Benchmark for alpha-AlH3

Lattice constant a
- calculated, revPBE+D3: 4.273 Å
- calculated, MS2: 4.393 Å
- calculated, DFT-HSE06: 4.407 Å
- calculated, DFT-r2SCAN: 4.425 Å
- calculated, optB88-vdW: 4.461 Å
- calculated, DFT-PBEsol: 4.338 Å
- calculated, BEEF-vdW: 4.578 Å
- calculated, DFT-PBE: 4.486 Å
- calculated, DFT (LDA): 4.295 Å
- calculated, PBE0: 4.415 Å
- calculated, vdW-DF-cx: 4.377 Å
- calculated, revTPSS: 4.345 Å
- calculated, BLYP: 4.767 Å
- calculated, HSEsol: 4.341 Å
- measured: 4.449 Å (powder)

Cohesive energy
- calculated, DFT-r2SCAN: 2.72 eV/atom
- calculated, diffusion Monte Carlo, on the r²SCAN structure: 2.73 eV/atom
- calculated, RPA, on the r²SCAN structure: 2.64 eV/atom
- calculated, AFQMC, on the r²SCAN structure: 2.74 eV/atom
- calculated, r²SCAN+rVV10: 2.77 eV/atom
- measured: 2.67 eV per atom

Bulk modulus
- calculated, PET-OMAD-S (machine-learned potential): 34.05 GPa
- calculated, DFT-PBE: 27.59 GPa
- calculated, DFT-PBEsol: 38.37 GPa
- calculated, DFT (LDA): 39.7 GPa
- calculated, PET-OMat-S+D3(BJ) (machine-learned potential): 30.91 GPa
- calculated, DFT-r2SCAN: 38.3 GPa
- measured: 40 GPa
- measured: 47.9 GPa (298 K, DAC XRD compression)